| Crystal | Space group | Case | measured | Method | Result |
|---|---|---|---|---|---|
| CdMg5O6 | C2/m, No. 12 | - | - | PBEsol | lattice parameter a 15.87 angstrom; b-axis lattice constant 3.038 angstrom; c lattice constant 5.287 angstrom; theoretical density 4.559 g/cm3; average distance from each atom to its closest neighbor 2.111 angstrom; interaxial angle β in the conventional cell 109.4 degrees |
| Cd3MgSe4 | Amm2, No. 38 | - | - | PBE | lattice parameter a 4.356 angstrom; b-axis lattice constant 8.699 angstrom; c lattice constant 12.29 angstrom; theoretical density 4.833 g/cm3; average distance from each atom to its closest neighbor 2.643 angstrom; distance from cadmium to the closest atom in its first coordination shell 2.672 angstrom |
| NiCoRuSi6 | P3m1, No. 156 | -1% strain applied along the [11-20] axis | - | PBE | lattice parameter a 3.864 angstrom; c lattice constant 9.625 angstrom; theoretical density 5.205 g/cm3; average distance from each atom to its closest neighbor 2.334 angstrom; distance from ruthenium to the closest atom in its first coordination shell 2.394 angstrom; longest Ru bond length in the first coordination shell 2.517 angstrom |
| Mn5VO8 | C2/m, No. 12 | - | - | PBE+U | lattice parameter a 19.89 angstrom; b-axis lattice constant 6.277 angstrom; c lattice constant 5.505 angstrom; interaxial angle β in the conventional cell 99.90 degrees |
| VAl3O6 | R3 | -1% biaxial strain in the (0001) plane | - | PBE | lattice parameter a 4.839 angstrom; c lattice constant 13.39 angstrom; theoretical density 4.181 g/cm3; average distance from each atom to its closest neighbor 1.878 angstrom; distance from oxygen to the closest atom in its first coordination shell 1.850 angstrom; longest O bond length in the first coordination shell 2.069 angstrom |
| Zn3MgO4 | Amm2, No. 38 | -1% strain applied along the [010] axis | - | PBE | lattice parameter a 3.308 angstrom; b-axis lattice constant 7.849 angstrom; c lattice constant 7.916 angstrom; theoretical density 4.596 g/cm3; average distance from each atom to its closest neighbor 1.969 angstrom; distance from zinc to the closest atom in its first coordination shell 1.967 angstrom |
| YHF | F-43m, No. 216 | P = 12 GPa | - | PBE | lattice parameter a 5.234 angstrom; theoretical density 5.044 g/cm3; average distance from each atom to its closest neighbor 2.267 angstrom |
| Sb2WO6 | Aea2, No. 41 | +1% (010) biaxial strain | unstrained Sb2WO6 (tungstibite, P21212): density = 6.9 g/cm³ (single crystal) | PBEsol | lattice parameter a 5.367 angstrom; b-axis lattice constant 16.63 angstrom; c lattice constant 5.474 angstrom; theoretical density 7.116 g/cm3; average distance from each atom to its closest neighbor 1.937 angstrom; distance from antimony to the closest atom in its first coordination shell 2.048 angstrom |
| Nb2Si3C5 | R3m, No. 160 | P = 2 GPa | - | PBEsol | lattice parameter a 3.155 angstrom; c lattice constant 40.45 angstrom; theoretical density 4.715 g/cm3; average distance from each atom to its closest neighbor 1.940 angstrom; distance from silicon to the closest atom in its first coordination shell 1.891 angstrom; longest Si bond length in the first coordination shell 1.919 angstrom |
| Al2CuAg | Cm, No. 8 | +1.6% strain applied along the [001] axis | - | PBE | lattice parameter a 9.044 angstrom; b-axis lattice constant 2.979 angstrom; c lattice constant 4.655 angstrom; theoretical density 6.061 g/cm3; average distance from each atom to its closest neighbor 2.655 angstrom; distance from silver to the closest atom in its first coordination shell 2.654 angstrom |
| Zr3N | R-3c, No. 167 | -1.5% (0001) biaxial strain | - | PBEsol | lattice parameter a 5.527 angstrom; c lattice constant 15.75 angstrom; theoretical density 6.879 g/cm3; average distance from each atom to its closest neighbor 2.235 angstrom; distance from nitrogen to the closest atom in its first coordination shell 2.235 angstrom; longest N bond length in the first coordination shell 2.235 angstrom |
| Zr3O | P6_322, No. 182 | - | Zr3O (P6322): a = 5.617, c = 5.185 Å (powder, doped, neutron diffraction) | PBEsol | lattice parameter a 5.587 angstrom; c lattice constant 5.158 angstrom; theoretical density 6.899 g/cm3; average distance from each atom to its closest neighbor 2.251 angstrom; distance from zirconium to the closest atom in its first coordination shell 2.251 angstrom; longest Zr bond length in the first coordination shell 2.251 angstrom |